Computed values

Calculations on a sheet of MnPS3 [C2/m] (2 layers) with rev-vdW-DF2 (remark: not the ground state) yield a mean NN distance of 2.155 Å, a thickness d from the bottommost to the topmost atom of 9.673 Å and an average layer spacing d_avg of 6.431 Å.
With PET-OMat-S (machine-learned potential), we obtain for a neutral niobium vacancy (VNb) in body-centered cubic niobium metal (32-atom cell, from the pure elements) a formation enthalpy of 2.6 eV. Experimentally, Nb (Im-3m) has a vacancy formation energy of 2.65 eV (by positron annihilation).
With DFT (PBE), we obtain for scandium aluminate [Cm] an electron band mass of 1.97 mₑ.
With r2SCAN meta-GGA, we obtain for a neutral Te vacancy in TaNbSe2Te2 [P-6m2] (24-atom cell) (remark: doubtful) an electronic DOS in a window of about ±0.4 eV centered on the Fermi energy of 0.654 states/eV per atom.
With r2SCAN meta-GGA, we obtain for the (110) surface of Ti2CuAl [Pmmm] (6.9 Å film) a specific surface energy of 1.9 J/m².
Calculations on a sheet of AlPN2 with DFT (PBE) yield a unit-cell parameter a of 2.913 Å, a b-axis lattice constant of 5.195 Å and a thickness d from the bottommost to the topmost atom of 3.595 Å.
With r2SCAN+D3(BJ), we obtain for a nanosheet of SnGeS₂Se₂ [Pm] (1 layer) a mean NN distance of 2.509 Å, a thickness d from the bottommost to the topmost atom of 2.991 Å, a unit-cell parameter a of 3.622 Å and a b-axis lattice constant of 6.284 Å.
Calculations on aluminum on the lithium site (AlLi) in LiBa₃N [P6₃/mmc] (1 in 6) with DFT (PBEsol) yield an electronic DOS in a window of about ±0.4 eV centered on the Fermi energy of 0.792 states/eV per atom.
Calculations on MnFe6Co [P4/mmm] with DFT (PBE) yield a unit-cell parameter a of 5.674 Å and a cell length c of 2.827 Å.
With DFT (PBEsol), we obtain for the LiYAlSi₂(100) surface [Imm2] (8.1 Å film) a vacuum work function of 3.8 eV.
With DFT (PBE), we obtain for the Zr₃Ga₂(100) surface [P4/mbm] (11.0 Å film) a mean NN distance of 2.745 Å, a film thickness t from the outermost nuclear positions of 9.594 Å and a shortest interatomic contact of 2.612 Å.
Calculations on TiTaNb₂C₄ [P4mm] with r2SCAN+SOC yield an electronic DOS in a window of about ±0.4 eV centered on the Fermi energy of 0.320 states/eV per atom.
With DFT (PBE), we obtain for the PtTe(101̄1) surface [R3̄m] (13.5 Å film) a vacuum work function of 4.6 eV.
Calculations on calcium diantimonide [P2₁/m] with WC (remark: doubtful) yield an electronic DOS in a window of about ±0.2 eV centered on the Fermi energy of 0.342 states/eV per atom.
With DFT (PBEsol), we obtain for the TaNbC₂(010) surface [C2/m] (4.7 Å film) a vacuum work function of 4.2 eV.
Calculations on a sheet of MoSSe [Cm] (2 layers) with r2SCAN+D3(BJ) yield an electron band mass of 0.54 mₑ.
Calculations on ZrW₃O₈ [P1] with DFT (PBEsol) (remark: doubtful: the cell and its end members may not have kept one structure) yield an energy relative to the composition-weighted average of ZrO₂ and WO₂ in their P21/c forms of 65.80 meV per atom.
Calculations on In₄SbP₃ [P4̄3m] with DFT-LDA yield a unit-cell parameter a of 5.992 Å, a density ρ of 5.202 g/cm³, a mean NN distance of 2.576 Å and a mean In–neighbor distance (4 nearest neighbors) of 2.597 Å.
Calculations on manganese(II) sulfide [I4̄m2] with optB86b-vdW+U yield a highest spin moment of any atom of 4.459 μB. Measurements on MnS (α, Fm-3m) find an ordered moment of 5 μB (for Mn, low temperature, neutron diffraction).
Calculations on the (001) surface of orthorhombic PtSi [Pnma] (9.0 Å film) with WC yield a computed VBM–CBM gap of 0.0 eV. Experimentally, bulk PtSi (B31, Pnma) has a band gap of 0 eV (a metal, no gap).
With PBE0@PBE, we obtain for the (110) surface of HfSnS4 [Imma] (5.1 Å film) an electron affinity χ of 4.1 eV.
Calculations on the (0001) surface of rhombohedral Sb [R-3m] (7.4 Å film) with DFT-LDA yield a vacuum work function of 4.5 eV. As measured, Sb (rhombohedral, R-3m) has a work function of 4.55 eV.
With DFT (PBE), we obtain for arsenic on the tellurium site (AsTe) (site 1 of 2) in Cd₃SSeTe [P1] (1 in 4) (remark: doubtful: the moment doesn't fit the electron count, so bands are partly filled on this k-mesh) a total spin magnetic moment of the cell of 0.556 μB and a highest spin moment of any atom of 0.129 μB.
Calculations on monoclinic BaBiO3 [C2/m] with r2SCAN meta-GGA yield an electronic DOS in a window of about ±0.4 eV centered on the Fermi energy of 0.048 states/eV per atom.
Calculations on NiAs-type magnesium telluride [P6₃/mmc] with DFT-LDA yield a volume of 25 A^3/atom. In experiments on MgTe (P63mc), the volume is 32.42 Å³/atom (diffraction).
Calculations on silicon on the gallium site (SiGa) (next to 4 Li, 1 Pd and 3 Pt) in Li₄PtPdGa₂ [R3m] (1 in 8) with DFT (PBE) yield an electronic DOS in a window of about ±0.4 eV centered on the Fermi energy of 0.322 states/eV per atom.
Calculations on a neutral S vacancy (next to 2 Re and 1 Ta) in TaReS2Te2 [Imm2] (24-atom cell) with r2SCAN meta-GGA yield an electronic DOS in a window of about ±0.4 eV centered on the Fermi energy of 0.504 states/eV per atom.
Calculations on the cobalt(110) surface [Fm3̄m] (8.6 Å film) with WC yield a magnetization M of 1.7 Bohr magnetons per atom.
Calculations on germanium on the gallium site (GeGa) (next to 1 Ga and 3 S) in Ga₂SeS [P6̄m2] (1 in 16) with PBE+D3 (remark: doubtful: it includes the strain energy of another functional's geometry) yield a substitution energy E_sub of 1.7 eV.
Calculations on indium on the tin site (InSn) (site 3 of 5) in Sn₅Si₉ [Cm] (1 in 15) with DFT (PBE) yield a unit-cell parameter a of 7.208 Å, a b-axis lattice constant of 4.160 Å, a cell length c of 24.06 Å, an average distance from the dopant site to its 4 nearest neighbors of 2.633 Å and a change in cell volume per atom of -0.105 %.
Calculations on copper on the nickel site (CuNi) (site 1 of 3) in CoNi₃Si₄ [Pm] (1 in 12) with DFT (PBEsol) yield an electronic DOS in a window of about ±0.4 eV centered on the Fermi energy of 0.287 states/eV per atom.
With DFT-LDA, we obtain for a neutral N vacancy (next to 1 Ga and 3 In) in InGaN2 [P3m1] (36-atom cell, from the pure elements) a formation enthalpy of 1.9 eV.